With WC, we obtain for the (001) orthorhombic PtSn4 surface (#68) (film 13.1 angstroms in thickness) a calculated band gap of 0.00 eV. In the lab, bulk PtSn4 (orthorhombic PtSn4 type, Ccce) shows a band gap of 0 eV (metallic, no gap).